DFT results

## Hf₃Pt₂S₇Se₃ (P3m1)
r2SCAN+D3(BJ) results
remark: doubtful: two programs disagree under rev-vdW-DF2
calculated E_gap: 0.35 eV

## HfMo5 (Cmmm), on the lattice of TiMo5
DFT-PBEsol results
density of electronic states g(E) within roughly 0.2 eV on either side of the Fermi level: 0.453 states/eV per atom
GH: 120.1 GPa
VRH Young's modulus: 316.8 GPa
Poisson's ratio (Voigt–Reuss–Hill average): 0.319
longitudinal sound speed in the polycrystalline material: 6.154 km/s
polycrystalline transverse sound velocity: 3.172 km/s

## ordered Sc₀.₆In₀.₄N (Immm), -1.5% (100) biaxial strain
DFT-PBEsol results
average volume per atom: 11.5 Å³ per atom

## GeCl3 (R-3)
mTASK results
remark: doubtful
hole effective mass (harmonic mean over directions): 2.738 m0

## AgCl₆LaRb₂ (Fm3̄m)
DFT (r2SCAN) results
average volume per atom: 32.4 Å³ per atom

## NOSb (I2₁2₁2₁)
HSE06+BSE results
binding energy of the lowest zero-momentum exciton: 0.725 eV
E_opt (first bright exciton): 2.247 eV

## Ge-III, +1% (001) biaxial strain
Tersoff (force field) results
average volume per atom: 22.0 Å³ per atom
experiment: unstrained Ge (P43212): volume 20.45 Å³/atom (diffraction)

## RhRu₅ (C2/m), +1.2% (001) biaxial strain
DFT (r2SCAN) results
a-axis length: 9.858 Å
b-axis lattice constant: 2.734 Å
unit-cell edge length c: 12.58 Å
density: 12.26 g/cm3
average nearest-neighbor distance: 2.631 Å
shortest bond length from Rh to its first coordination sphere: 2.657 Å

## Pt2IrNiSi4 (Pm)
DFT (LDA) results
remark: doubtful: it includes the strain energy of another functional's geometry
E_form: -0.70 eV per atom

## Al₂Ga₃InN₆ (C222)
PET-OMAD-S (machine-learned potential) results
K0: 176 GPa

## Ca₄Pb₂Zn (R3̄m)
DFT-PBEsol results
average volume per atom: 30.4 Å³ per atom

## alpha-CF₄ (C2/c), biaxially strained by +1.5% in the (001) plane, cell otherwise fixed
HSE06+D3 results
calculated minimum direct energy gap: 11.79 eV
E(ε) − E(0): -0.346 meV atom⁻¹
mean biaxial stress (tension positive): 0.186 GPa

## TiMoSe4 (P2/m)
rev-vdW-DF2 results
calculated E_gap: 0.00 eV

## AlTa₅W₄ (P4/mmm)
DFT (r2SCAN) results
average volume per atom: 16.8 Å³ per atom

## CoPt₂ (I4/mmm), -1% (001) biaxial strain
DFT-PBEsol results
magnetization M: 0.85 Bohr magnetons per atom

## Ca₄ClS₂Sb (I4/mmm), lattice fixed to that of Ca₄AsS₂Cl
PET-OMAD-S (machine-learned potential) results
elastic stiffness constant C44: 21.02 GPa
Poisson's ratio (Voigt–Reuss–Hill average): 0.276
longitudinal sound speed in the polycrystalline material: 5.662 km/s
polycrystalline transverse sound velocity: 3.149 km/s
Debye temperature ΘD from the average sound velocity: 364.3 K

## CuFeNaSeTe (P3m1)
hybrid DFT (HSE06) results
calculated E_gap: 0.00 eV

## FeNiF6 (R-3)
MVS results
calculated E_gap: 0.00 eV

## CaLa2SiO6 (R-3)
RPA@r2SCAN results
E_form: -3.39 eV per atom

## γ-Ni₂O₄Si, +3% (001) biaxial strain
PBEsol+SOC results
largest local magnetic moment (spin contribution): 1.555 μB
maximum absolute m_orb over all atomic sites: 0.157 μB
experiment: unstrained Ni2O4Si (Pnma): ordered moment 2.03 μB (for Ni, 2 K, neutron powder diffraction)

## MnPd (P4/mmm)
MS2 results
remark: doubtful: the run may have ended in a false, metastable or unconverged electronic or spin state
E_form: -0.39 eV per atom

## C22H8S6 (P-1), at 0.5 GPa
rVV10 results
remark: doubtful: the cell isn't fully relaxed; without LO-TO splitting
maximum zone-center phonon frequency (no LO-TO splitting): 3137 cm-1

## BiNbO4 (Cmc21), -1.5% biaxial strain in the (001) plane
DFT (r2SCAN) results
calculated minimum direct energy gap: 3.177 eV
experiment: BiNbO4 (P-1): optical gap 3.36 eV (at an unstated temperature, by diffuse reflectance, on a polycrystal)

## H₆IrLa (R3̄m), lattice fixed to that of LaCrH₆
PET-OMat-S (machine-learned potential) results
GH: 36.16 GPa
VRH Young's modulus: 89.83 GPa
elastic stiffness constant C11: 124.7 GPa
elastic stiffness constant C12: 34.57 GPa
elastic stiffness constant C13: 27.54 GPa
elastic stiffness constant C33: 98.26 GPa

## MoPdPt (Cmmm)
r2SCAN+SOC results
density of electronic states g(E) within roughly 0.2 eV on either side of the Fermi level: 0.731 states/eV per atom

## C₅H₄N₂Se₂ (P2₁/m)
r2SCAN+D3(BJ) results
a-axis length: 6.808 Å
b-axis lattice constant: 5.626 Å
unit-cell edge length c: 8.200 Å
density: 2.709 g/cm3
average nearest-neighbor distance: 1.259 Å
β (conventional cell): 102.5 °

## Cu₃LaO₄ (Pm3̄n)
HSE12s results
average volume per atom: 11.8 Å³ per atom

## Cl₆TiZn (R3̄)
MS-B86bl results
hole effective mass (harmonic mean over directions): 1.274 m0

## La2Ni2O7 (Fd-3m)
DFT (r2SCAN) results
average volume per atom: 12.1 Å³ per atom

## MgMnMo2O8 (P2), +1% biaxial strain in the (010) plane
PBEsol+U results
largest local magnetic moment (spin contribution): 4.561 μB

## IrPSb (P2₁/c), +0.8% (001) biaxial strain
mBJ results
hole effective mass (harmonic mean over directions): 0.322 m0

## Mg₆O₂OsS₆ (I4/mmm)
PET-OMat-S (machine-learned potential) results
minimum optical phonon frequency ω_min at the Γ point (imaginary modes negative): -202.7 cm-1